## Ba2ZnV2O8 [P2_1/c, No. 14], geometry: r2SCAN
r2SCANh results
calculated minimum direct band gap: 4.83 eV

## rutile FeF2
DFT (PBE) results
bulk modulus: 95 GPa
experiment: bulk modulus = 100 GPa

## Be2C [Fm-3m, No. 225]
vdW-DF2 results
calculated bandgap: 1.8 eV

## MgFe2O4 [Imma], on the r2SCAN+U structure
RPA results
bulk modulus: 180 GPa
experiment: MgFe2O4 (alloy, Fd-3m): bulk modulus = 176.3 GPa (ultrasonics at 300 MPa)

## strontianite (SrCO3)
AM05 results
calculated bandgap: 4.5 eV

## KSb [P2_1/c, No. 14]
DFT (PBEsol) results
formation energy from the elements: -0.4 eV atom⁻¹
experiment: formation enthalpy = -82.42 kJ/mol (298.15 K, National Bureau of Standards selected value)

## MnWO4 [P2/c, No. 13]
HSE06 hybrid DFT results
bulk modulus: 134 GPa
experiment: bulk modulus = 131 GPa (single crystal, high-pressure single-crystal diffraction of Macavei and Schulz)

## Ba2Cu3O4Cl2 [I4/mmm, No. 139]
BEEF-vdW results
volume per atom: 21 Å³ per atom
experiment: volume = 19.10 Å³/atom (diffraction)

## Na2CdGe2Se6 [Cc, No. 9]
rVV10 results
volume per atom: 28 Å³ per atom
experiment: volume = 27.11 Å³/atom (296 K, diffraction)

## B6O [R-3m]
BLYP results
volume per atom: 7 Å³ per atom
experiment: volume = 7.34 Å³/atom (diffraction)

## Rb2CuCl4 [Cmce, No. 64]
rev-vdW-DF2 results
second-order elastic constant C33: 28.1 GPa
second-order elastic constant C44: 14.1 GPa
second-order elastic constant C66: 4.1 GPa

## Sr3Cu2Sc2O5S2 [I4/mmm, No. 139], geometry: r2SCAN
CAM-B3LYP results
calculated bandgap: 6.0 eV
experiment: band gap = 3.14 eV (undoped)